Simulation summary

DFT (r2SCAN) predicts that NbTe2 (niobium(IV) telluride) [P63/mmc] (remark: the magnetic order is undecided) has a maximum on-site magnetic moment of 0.67 μ_B, a saturation magnetization of 0.00 T, an absolute value of the spin polarization at EF of 0.0 % and a magnetic energy difference ΔE = E_other − EFM (lowest-energy other order) of 0.0 meV per magnetic atom.
DFT (r2SCAN) predicts that RuAsO4 [Cmmm] has a maximum on-site magnetic moment of 0.62 μ_B, a saturation magnetization of 0.00 T, an absolute value of the spin polarization at EF of 0.0 % and a magnetic energy difference ΔE = E_other − EFM (lowest-energy other order) of -34 meV per magnetic atom.
DFT (r2SCAN) gives LiMn2Ni2P12 [P21/m] a maximum on-site magnetic moment of 1.04 μ_B, a saturation magnetization of 0.05 T and an absolute value of the spin polarization at EF of 80 %.
DFT (r2SCAN) predicts that Tl2InCrI6 [R-3] has a maximum on-site magnetic moment of 3.23 μ_B, a saturation magnetization of 0.00 T and a magnetic energy difference ΔE = E_other − EFM (lowest-energy other order) of -17 meV per magnetic atom.
DFT (r2SCAN) predicts that BaMn2Sb2 [P-3m1] has a maximum on-site magnetic moment of 4.28 μ_B, a saturation magnetization of 0.00 T and a magnetic energy difference ΔE = E_other − EFM (lowest-energy other order) of -195 meV per magnetic atom. Measurements on BaMn2Sb2 (tetragonal ThCr2Si2-type, I4/mmm) find an ordered moment of 3.83 μB (single crystal, for Mn, 6 K, single-crystal neutron diffraction).
DFT (r2SCAN) predicts that Ni3PdBe4 [Im-3m] (remark: the magnetic order is undecided) has a maximum on-site magnetic moment of 0.15 μ_B, a saturation magnetization of 0.07 T, an absolute value of the spin polarization at EF of 35 % and a magnetic energy difference ΔE = E_other − EFM (lowest-energy other order) of 2 meV per magnetic atom.
r2SCAN+rVV10 predicts that Ba2CrSe2Br2 [I4/mmm] has a maximum on-site magnetic moment of 3.46 μ_B, a saturation magnetization of 0.00 T and a magnetic energy difference ΔE = E_other − EFM (lowest-energy other order) of -87 meV per magnetic atom.
DFT (r2SCAN) gives ZrFe2Si2 [I4/mmm] a maximum on-site magnetic moment of 2.56 μ_B, a saturation magnetization of 0.00 T, an absolute value of the spin polarization at EF of 0.0 % and a magnetic energy difference ΔE = E_other − EFM (lowest-energy other order) of -14 meV per magnetic atom.